Calculated properties

Within r2SCAN, Hf2AlB6 (P6/mmm) is found to have a shear modulus G of 163 GPa and a Young's modulus of elasticity of 395 GPa.
MnCo$_5$Ga$_2$ (I4/mmm) was studied in the RPA on formation and cohesion (on r2SCAN's orbitals) (remark: from α-Mn and ferromagnetic hcp Co), where its RPA formation energy equals -0.05 eV per atom.
Ca2PbSnTe4 (P4/mmm) was studied in HSE06 (remark: without LO-TO splitting), where its highest phonon wavenumber at q = 0 (without LO–TO splitting) equals 167 cm-1.
ZnMn$_3$O$_7$·3H$_2$O (R-3) was studied in r2SCAN+U+rVV10, where its formation energy from the elements equals -1.50 eV per atom.
Ca$_4$AsI$_5$ (C2/m) was studied in r2SCAN, where its formation energy from the elements equals -1.79 eV per atom.
Experimentally, InGaS3 (P61) has a band gap of 2.73 eV (imaging spectroscopic ellipsometry). Within HSE06+D3, InGaS$_3$ (Cmc2$_1$) is found to have a calculated E$_{gap}$ of 2.86 eV.
In the lab, NbAs2 (C2/m) shows a band gap of 0 eV (a metal, no gap). NbAs2 (C2/m) was studied in r2SCAN, where its calculated E$_{gap}$ equals 0.00 eV.
Within r2SCAN, the (110) face of α-TiAu is found to have a surface energy per unit area of 1.61 J m-2.